DFT results

marcasite-type RuSb₂, ε_biax = +2.4% in the (001) plane by DFT (PBE) => volume per atom 22.6 Å³ per atom; vs experiment: unstrained RuSb2 (Pnnm): volume = 21.05 Å³/atom (diffraction)
FeB-type YNi (space group Pnma) by DFT (r2SCAN) => volume per atom 20.1 Å³ per atom; vs experiment: volume = 20.34 Å³/atom (diffraction)
t-HfO₂ by DFT (PBE) => volume per atom 11.2 Å³ per atom; vs experiment: HfO2 (P21/c): volume = 11.53 Å³/atom (diffraction)
Zr₂GeO₆ (space group P-3m1) by SevenNet-0 (machine-learned potential) => volume per atom 10.8 Å³ per atom
ordered In₀.₅Ga₀.₅P₀.₅As₀.₅ (space group R3m), ε_biax = -1% in the (0001) plane by PET-OMat-S (machine-learned potential) => volume per atom 24.8 Å³ per atom
Sc3Al2N5 (space group C2/m), +1.5% biaxial strain in the (100) plane by PET-OMAD-S (machine-learned potential) => volume per atom 10.3 Å³ per atom
Mg₃S₂Se (space group P3m1) by rSCAN => volume per atom 23.7 Å³ per atom
rock-salt GaN, at 10 gigapascals by DFT (PBEsol) => volume per atom 9.0 Å³ per atom; vs experiment: GaN (P63mc) at ambient pressure: volume = 11.52 Å³/atom (diffraction)
LaGaO₃ (space group Imma) by MACE-MPA-0+D3(BJ) (machine-learned potential) => volume per atom 11.9 Å³ per atom; vs experiment: LaGaO3 (Pnma): volume = 11.78 Å³/atom (diffraction)
LiSr₂ReO₆ (space group P4/mmm), P4/mmm-ordered, unlike-pair fraction 67% by DFT (PBEsol) => volume per atom 12.0 Å³ per atom
HfTiSi4 (space group Amm2), -1.5% uniaxial strain along [001] by PET-MAD-S 1.6 (machine-learned potential) => volume per atom 15.0 Å³ per atom
TlGaSeTe (space group Fmmm) by DFT (PBEsol) => volume per atom 27.6 Å³ per atom
Ga₄NPAs₂ (space group R3m) by PET-MAD-S 1.6 (machine-learned potential) => volume per atom 19.1 Å³ per atom
ordered Mg₀.₅Zn₀.₅Cu₃ (space group P4/mmm) by DFT (PBEsol) => volume per atom 12.3 Å³ per atom
ordered Mg₀.₂₅Zn₀.₇₅O (space group I-42m), ε_biax = +1.2% in the (001) plane by AM05 => volume per atom 12.0 Å³ per atom
TiMoS₃Te (space group P3m1) by DFT (LDA) => volume per atom 18.9 Å³ per atom